First-principles data

GdKO3Pd [C2/m, No. 12] by HSEsol => net magnetization 1.2 μB/atom
Fe4O11Sr4 [Cmmm, No. 65] by mBEEF (remark: not the ground state) => N(E) within ~0.4 eV of EF 0.190 states/eV per atom, spin polarization near the Fermi level -42.71 %, highest spin magnetic moment among all atomic sites 3.873 Bohr magnetons; vs measured: ordered moment 3.55 μB (for Fe, the largest, as the other Fe site stays paramagnetic)
ordered Mg2Sn0.5Ge0.5O4 [F-43m, No. 216] by PBEsol => heat of formation -2.4 eV/atom
Fe7Pt6 [R-3m] by PBEsol+DMFT => largest paramagnetic-state d-shell local moment at long times 2.183 Bohr magnetons, largest instantaneous d-shell magnetic moment 2.570 Bohr magnetons
Pb4S3Se2Sn(010) [Imm2, No. 44], 11.9 Å film by HISS+SOC => computed bandgap energy 1.3 eV
La4RhIn [C2/c], (001) surface, 5.6 Å film by r²SCAN => N(E) within ~0.2 eV of EF 1.155 states/eV per atom
AlCo8(100) [I4/mmm, No. 139], 11.1 Å film by BLYP => computed bandgap energy 0.0 eV
MoS3Se5W2Zr [Pm, No. 6] by r²SCAN+D3(BJ) => heat of formation -0.9 eV/atom
HfSe3Tl2 [P2_1/m, No. 11] by HISS => computed Eg (direct) 1.574 eV
Sb2SnSr2 [P4/mbm, No. 127] by HSEsol+SOC (remark: doubtful) => N(E) within ~0.2 eV of EF 0.487 states/eV per atom
Mg2PdIn [P4/mmm] by AM05 => N(E) within ~0.4 eV of EF 0.339 states/eV per atom
FeCoPt2Ni3 [P2/m] by r²SCAN (remark: doubtful: it includes the strain energy of another functional's geometry) => heat of formation 0.0 eV/atom
Pd2SiY(10-10) [P6_3/mmc, No. 194], 3.7 Å film by HISS => N(E) within ~0.2 eV of EF 0.325 states/eV per atom
CoPt3Se6 [R-3, No. 148] by r²SCAN => density 9.139 g/cm³, average nearest-neighbor distance 2.462 Å, unit cell dimension a 6.349 Å, unit-cell edge length c 17.46 Å, average bond length from Pt to its 7 closest atoms 2.634 Å
molybdenum diarsenide(010) [C2/m, No. 12], 4.9 Å film by LDA => N(E) within ~0.2 eV of EF 0.660 states/eV per atom
AlRu2Si(110) [P4/mmm, No. 123], 6.2 Å film by r²SCAN => surface energy 2.3 J/m^2
CoFe4Si, thin film exposing the (101) face, about 11 Å thick (on the ordered crystal's own axes), with Os for the outermost Fe by AM05 => net magnetization 1.1 μB/atom
LaVN2 [P31], O substituting for N, 1 in 18 by r²SCAN => unit cell dimension a 5.561 Å, unit-cell edge length c 6.656 Å, average distance from the dopant site to its 2 nearest neighbors 1.950 Å, volume change per atom -0.280 %
GeScZr(001) [P4/nmm, No. 129], 7.5 Å film by HISS => N(E) within ~0.2 eV of EF 0.262 states/eV per atom
SrMg2Ag4 [I4/mmm] by r²SCAN+D4 => N(E) within ~0.4 eV of EF 0.349 states/eV per atom
Na9TaV2Te12 [P3m1] by r²SCAN+D3(BJ)-ATM => heat of formation -0.7 eV/atom
wadsleyite (magnesium orthosilicate), substitutional Te impurity at the Mg site (site 2 of 3), 1 in 16 by optB88-vdW => computed occupied-unoccupied gap 1.948 eV
Ge2Ir3Sc3Si [P31m, No. 157] by optB88-vdW => N(E) within ~0.4 eV of EF 0.341 states/eV per atom
ordered Sn0.1875Ge0.1875Si0.625 [Cm, No. 8], substitutional In impurity at the Ge site (site 1 of 3), 1 in 6 by r²SCAN+rVV10 (remark: doubtful: it includes the strain energy of another functional's geometry) => energy of substitution 0.8 eV